rhombohedral ordered GaTe₀.₅Se₀.₅ (R3̄m), (112̄0) plane strained biaxially by -1%
functional: PBEsol
lattice constant c: 19.33 Å
density: 6.543 g/cm³
mean distance to the nearest neighbour: 2.752 Å
shortest distance from Te to its first shell of neighbours: 2.845 Å
longest distance from Te to its first shell of neighbours: 2.867 Å
strain normal to the (11-20) plane: 0.948 %

tetragonal strontium calcium ruthenium oxide (SrCaRu₂O₆) (I4̄2m), +2% strain along [100], no Poisson relaxation
functional: r²SCAN
density of states within about 0.2 eV of the Fermi level: 0.776 states/eV per atom
energy relative to the unstrained cell: 3.021 meV/atom
uniaxial stress, positive in tension: 4.513 GPa

PtNi3AuZn3 (P-4m2)
functional: PET-OMat-S (machine-learned potential)
lowest optical phonon at the zone centre (negative if imaginary): 77.94 cm⁻¹

tetragonal aluminum gallium antimonide (AlGa₂Sb₃) (I4̄m2)
functional: r²SCAN
theoretical smallest direct gap: 0.852 eV

tetragonal strontium molybdenum nitride (SrMoN₂) (P4/nmm), at p = 20 GPa
functional: LDA
net magnetic moment: 0.10 μB per atom

orthorhombic niobium molybdenum oxide (NbMoO₅) (Amm2)
functional: PBEsol
lattice constant a: 3.795 Å
lattice constant b: 3.831 Å
lattice constant c: 12.88 Å
density: 4.770 g/cm³
mean distance to the nearest neighbour: 1.896 Å
shortest distance from Nb to its first shell of neighbours: 1.818 Å

SnS2O6 (Pa-3)
functional: SevenNet-l3i5 (machine-learned potential)
formation energy: -1.23 eV per atom

zinc-blende ZnSe (F4̄3m), (001) plane strained biaxially by +1.5%
functional: PBEsol
density: 5.313 g/cm³
mean distance to the nearest neighbour: 2.448 Å
shortest distance from Zn to its first shell of neighbours: 2.448 Å
longest distance from Zn to its first shell of neighbours: 2.448 Å
strain normal to the (001) plane: -1.838 %
experiment: unstrained ZnSe (F-43m): density 5.26 g/cm³ (theoretical density)

orthorhombic thallium copper zirconium sulfide (TlCuZrS₃) (Cmcm)
functional: LDA
remark: doubtful: it includes the strain energy of another functional's geometry
formation energy: -1.09 eV per atom

monoclinic Cd₄SiS₆ (Cc)
functional: SevenNet-l3i5 (machine-learned potential)
volume: 24.2 Å³ per atom
experiment: volume 22.78 Å³/atom (diffraction)

dolomite-type CdMgC₂O₆ (R3̄)
functional: HSE06@PBE
theoretical smallest direct gap: 6.119 eV

monoclinic copper chromium oxide (CuCrO₂) (C2/m)
functional: RPBE
net magnetic moment: 0.00 μB per atom

VNbTe5 (Amm2)
functional: PBE
density of states within about 0.2 eV of the Fermi level: 0.522 states/eV per atom
spin polarisation near the Fermi level: 34.40 %
largest spin moment on one atom: 1.878 μB

orthorhombic Sc₂PCl (Fmmm), at p = 6 GPa
functional: r²SCAN
theoretical band gap: 0.00 eV

tetragonal Ge₄S₂SeTe (I4̄m2), at p = 2 GPa
functional: LDA
volume: 20.4 Å³ per atom

orthorhombic ordered Ta₀.₁₂₅Nb₀.₈₇₅C (Fmm2)
functional: revTPSS
density of states within about 0.4 eV of the Fermi level: 0.757 states/eV per atom